Within DFT (LDA), a (110)-oriented surface of TiTaGe<sub>2</sub>Si<sub>2</sub> in F222, no. 22 (4.2 Å film) is found to have a vacuum work function of 4.67 eV.
Cd<sub>3</sub>AlGaSnO<sub>8</sub> in Cm, no. 8 was studied in DFT-PBE, where its excess enthalpy over a mechanical mixture of Cm Cd<sub>3</sub>Ga<sub>2</sub>SnO<sub>8</sub> and Cm Cd<sub>3</sub>Al<sub>2</sub>SnO<sub>8</sub> equals 3.034 meV atom⁻¹.
Within DFT-PBE, a (11-20)-oriented surface of MnTiSb<sub>2</sub> in P-3m1, no. 164 (4.0 Å film) is found to have an average DOS within approximately ±0.2 eV of the Fermi level of 0.528 states/eV per atom, a spin polarisation near the Fermi level of -14.43 % and a max. atomic spin moment m<sub>s</sub> of 3.778 μ_B.
Within DFT-PBE, the neutral point defect V<sub>O</sub> (site 2 of 8) in ordered Hf<sub>0.25</sub>Zr<sub>0.25</sub>Ti<sub>0.5</sub>O<sub>2</sub> in Cm, no. 8 (36-atom cell, from the pure elements) (remark: doubtful: it includes the strain energy of another functional's geometry) is found to have an E<sub>form</sub> of 5.47 eV.
The neutral point defect V<sub>Al</sub> (next to 2 As and 2 P) in ordered Ga<sub>0.25</sub>Al<sub>0.75</sub>P<sub>0.75</sub>As<sub>0.25</sub> in Cm, no. 8 (under -1% of biaxial strain in the (001) plane (on the ordered crystal's own axes), 32-atom cell, from the pure elements) was studied in PET-OMat-S (machine-learned potential), where its E<sub>form</sub> equals 4.04 eV.
ordered InTe<sub>0.5</sub>Se<sub>0.5</sub> in P3m1, no. 156 was studied in r2SCAN+D3(BJ), where its average volume per atom equals 32.7 Å³/atom.
Within DFT-PBE, boron antimonide (BSb) in F-43m, no. 216 is found to have a lattice constant a of 5.280 Å, a density ρ of 5.981 g cm⁻³, a ⟨d<sub>NN</sub>⟩ of 2.286 Å and a mean nearest-neighbour (NN) distance of antimony for a coordination number of 4 of 2.286 Å.
When GaSb (P63mc) is measured, the band gap is 0.84 eV (nanostructure, monochromated valence EELS onset). A (11-20)-oriented surface of 2H-gallium(III) antimonide (8.6 Å film) was studied in DFT-PBEsol, where its theoretical VBM–CBM gap equals 0.89 eV.
A free-standing 2D crystal of In<sub>6</sub>Se<sub>3</sub>Te<sub>2</sub>S in Cm, no. 8 (1 layer) was studied in PET-OMat-S (machine-learned potential) (remark: doubtful: it includes the strain energy of another functional's geometry), where its energy of cleavage equals -0.05 J/m^2.
As measured, SiO2 (amorphous) has a mean surface energy of 0.259 J/m² (296 K, heat of solution). Within PET-OMat-S (machine-learned potential), a (001)-oriented surface of low cristobalite (silicon(IV) oxide) (8.8 Å film) is found to have an E<sub>surf</sub> of 1.91 J/m^2.
Within rev-vdW-DF2, the neutral point defect V<sub>Zr</sub> in HfZr<sub>2</sub>N<sub>3</sub> in I4/mmm, no. 139 (30-atom cell) is found to have an average DOS within approximately ±0.4 eV of the Fermi level of 0.248 states/eV per atom.
Within DFT (LDA), the point defect Ge<sub>In</sub> in beta-indium(II) selenide in P6<sub>3</sub>/mmc, no. 194 (1 in 16) (remark: doubtful) is found to have a M<sub>tot</sub> per cell of 0.207 μ_B and a max. atomic spin moment m<sub>s</sub> of 0.021 μ_B.
Within DFT-PBE, TiSiC<sub>2</sub> in P3m1, no. 156 is found to have a lattice constant a of 3.206 Å and a cell length c of 15.96 Å.
Within PET-OMat-S (machine-learned potential), the point defect Sb<sub>Te</sub> in ordered Cd<sub>0.5</sub>Hg<sub>0.5</sub>S<sub>0.5</sub>Te<sub>0.5</sub> in R3m, no. 160 (1 in 7) is found to have an energy of substitution of 1.35 eV.
Within MACE-MPA-0 (machine-learned potential), the neutral point defect V<sub>Al</sub> in Na<sub>3</sub>AlGeSe in Cc, no. 9 (24-atom cell, from the pure elements) is found to have an E<sub>form</sub> of 0.55 eV.
Within DFT-PBEsol, the point defect Fe<sub>Ru</sub> (site 1 of 7) in Ru<sub>11</sub>Pt in Pmm2, no. 25 (4.55% Fe) (remark: doubtful) is found to have a M<sub>tot</sub> per cell of 1.705 μ_B.
A (110)-oriented surface of V<sub>2</sub>CB in P4/mmm, no. 123 (4.2 Å film) was studied in DFT-PBE, where its vacuum work function equals 4.54 eV.
A (001)-oriented surface of scheelite-type calcium molybdenum oxide (5.8 Å film) was studied in DFT-PBE, where its E<sub>surf</sub> equals 0.35 J/m^2.
Within DFT-PBEsol, In substituting for Sn (site 4 of 4) in Sn4GeSeTe4 in Cm (1 in 12) is found to have a lattice constant a of 7.508 Å, a lattice constant b of 4.330 Å, a cell length c of 17.96 Å, a mean distance between the dopant and its 6 nearest neighbours of 3.140 Å and a relative change in volume per atom of -0.686 %.
Cd3HgS2Se2 in Cm was studied in DFT-PBE, where its theoretical minimum direct band gap equals 0.297 eV.
Within DFT-HSE06, a free-standing 2D crystal of MnSb<sub>2</sub>F<sub>12</sub> in P-1, no. 2 (1 layer) is found to have an electron affinity (EA) of 5.30 eV.
Within DFT-PBE, ordered Ge<sub>0.4</sub>Si<sub>0.6</sub> in C2/m, no. 12 is found to have an E<sub>form</sub> of 0.02 eV atom⁻¹.
A (010)-oriented surface of ordered Ta<sub>0.5</sub>Nb<sub>0.5</sub>P in Imm2, no. 44 (10.0 Å film) was studied in DFT-PBE, where its vacuum work function equals 4.68 eV.
The point defect Sn<sub>Bi</sub> in ScBi<sub>2</sub>AlO<sub>6</sub> in R-3, no. 148 (1 in 8) was studied in mBJ, where its theoretical energy separation between the highest filled and lowest empty states equals 1.282 eV.
In the lab, bulk GeO2 (hexagonal, quartz type, P3121) shows a band gap of 6.6 eV. A (0001)-oriented surface of alpha-quartz germanium(IV) oxide in P3<sub>2</sub>21, no. 154 (15.2 Å film) was studied in DFT-r2SCAN, where its theoretical minimum direct band gap equals 4.347 eV.
Within DFT-r2SCAN, a (11-20)-oriented surface of ordered Mg<sub>0.5</sub>Zn<sub>0.5</sub>Te in R3m, no. 160 (6.6 Å film) is found to have an IP of 5.71 eV.
The point defect Pb<sub>Li</sub> in ferroelectric lithium metatantalate (1 in 8) was studied in DFT-r2SCAN, where its lattice constant a equals 5.291 Å, its cell length c equals 13.80 Å, its mean distance between the dopant and its 6 nearest neighbours equals 2.513 Å and its relative change in volume per atom equals 5.892 %.
Within DFT-PBEsol, the (001) surface of bcc Fe in Im-3m (7.0 Å film) is found to have a ⟨d<sub>NN</sub>⟩ of 2.402 Å, an extent of the slab's atomic coordinates along the surface normal of 5.558 Å and a shortest nearest-neighbor distance of 2.396 Å.
Within DFT-PBEsol, Ag<sub>3</sub>Zn in Pm-3m, no. 221 is found to have a theoretical VBM–CBM gap of 0.00 eV.
Within PBE+D3(BJ), a sheet of WMoS2Se2 in Cm (2 layers) is found to have a ⟨d<sub>NN</sub>⟩ of 2.444 Å, a separation of the outermost nuclei along the surface normal of 9.660 Å and an average interlayer spacing of 6.266 Å.
A free-standing 2D crystal of 1T-chromium ditelluride (1 layer) was studied in DFT (LDA), where its vacuum work function equals 5.28 eV.
Within PBE+D3(BJ), a sheet of Bi2Te2Se in R3m (2 layers) is found to have a ⟨d<sub>NN</sub>⟩ of 3.022 Å, a separation of the outermost nuclei along the surface normal of 17.34 Å and an average interlayer spacing of 9.918 Å.